Simulation summary

Task: estimate the DFT-PBE result for A15 V3Ir (Pm-3n).
Answer: shear modulus 123.5 GPa and Young's modulus 316 GPa

Q: What does r²SCAN+rVV10 give for RbPbSb (Imm2)?
A: The volume is 37.5 Å³ per atom.

Task: estimate the DFT-r2SCAN result for ThMn2P2 (I4/mmm).
Answer: density 7.84 g/cm³, cohesive energy 4.79 eV/atom and states at Fermi level 0.529 per eV per atom

Q: What does DFT-HSE06 give for BaGeBr6 (R-3)?
A: The calculated least direct gap is 1.99 eV.

Q: What does r²SCAN+U give for Cs2V5O13 (I4mm)?
A: The formation energy is -2.42 eV per atom.

Task: estimate the r²SCAN+rVV10 result for Cs3Lu2Cl9 (R3m).
Answer: formation energy -2.59 eV per atom

Q: What does DFT-PBE give for Ba2Y2Sc4O11 (Amm2)?
A: The magnetic moment is 0.00 μB per atom.

Q: What does DFT-r2SCAN give for BaCu2S2 (C2/m)?
A: The volume is 26.3 Å³ per atom.
Experiment gives BaCu2S2 (Pnma) a volume of 19.67 Å³/atom (diffraction).

Task: estimate the DFT-r2SCAN result for ScFe12 (I4/mmm).
Answer: largest atomic moment 2.89 μB, magnetisation 2.13 T, size of the spin polarisation at Fermi level 46 % and lead of parallel spins over the best other order 186 meV per magnetic atom

Q: What does DFT-PBE give for Ta2Os4IrSiB2 (P4/mbm)?
A: The volume is 13.0 Å³ per atom.

Q: What does DFT-r2SCAN give for NaLiBa2H6 (Fm-3m)?
A: The formation energy is -0.55 eV per atom.

Task: estimate the DFT-PBE result for BaPtF4 (I4/mcm).
Answer: volume 18.2 Å³ per atom

Task: estimate the r²SCAN+rVV10 result for CsCaP3O9 (Pnma).
Answer: density 2.90 g/cm³, energy above competing phases -8 meV/atom and cohesive energy 5.48 eV/atom

Q: What does r²SCAN+U give for MnO (manganous oxide) (F-43m)?
A: The largest atomic moment is 3.99 μB, the magnetisation is 0.00 T and the lead of parallel spins over the best other order is -178 meV per magnetic atom.
Experiment gives MnO (Fm-3m) an ordered moment of 5 μB (for Mn, neutron diffraction).

Q: What does r²SCAN+U+rVV10 give for MnNbF6 (Fm-3m)?
A: The density is 3.20 g/cm³ and the energy above competing phases is 25 meV/atom.

Task: estimate the DFT-HSE06 result for K3AsS4 (potassium tetrathioarsenate) (I-43m).
Answer: calculated least direct gap 3.24 eV